r2SCAN+U gives Mg<sub>3</sub>Ge<sub>3</sub>V<sub>2</sub>O<sub>12</sub> (#12) a volume of 10.4 Å^3/atom.

hybrid DFT (HSE06) predicts that GaAl<sub>4</sub>As<sub>3</sub>P<sub>2</sub> (#4) has a volume of 21.9 Å^3/atom.

DFT (r2SCAN) gives TaPt<sub>9</sub>Sn<sub>2</sub> (#164) a volume of 16.1 Å^3/atom.

r2SCAN+rVV10 predicts that CuMgSi<sub>3</sub>N<sub>5</sub> (#9) has a volume of 10.2 Å^3/atom.

DFT (r2SCAN) gives TlBiMoO5 (P-1) a volume of 18.5 Å^3/atom.

r2SCAN+U+rVV10 gives molybdic anhydride (MoO<sub>3</sub>) (#176) a volume of 15.0 Å^3/atom. In the lab, MoO3 (Pnma) shows a volume of 12.68 Å³/atom (diffraction).

DFT (r2SCAN) predicts that Sr<sub>4</sub>Pb<sub>4</sub>FeAl<sub>3</sub>V<sub>4</sub>O<sub>24</sub> (#215) has a volume of 11.2 Å^3/atom.

DFT (r2SCAN) predicts that Tl2InTi15O12Te6 (P4/mmm) has a volume of 17.1 Å^3/atom.

DFT (r2SCAN) predicts that NbFeAs<sub>4</sub> (#8) has a volume of 17.4 Å^3/atom.

hybrid DFT (HSE06) gives Ca<sub>9</sub>La<sub>2</sub>O<sub>12</sub> (#164) a volume of 15.3 Å^3/atom.

DFT (r2SCAN) gives cesium thioantimonate(V) (Cs<sub>3</sub>SbS<sub>4</sub>) (#62) a volume of 37.3 Å^3/atom. In the lab, it shows a volume of 36.21 Å³/atom (298 K, diffraction).

r2SCAN+rVV10 gives rock-salt indium(II) selenide (#225) a volume of 24.8 Å^3/atom.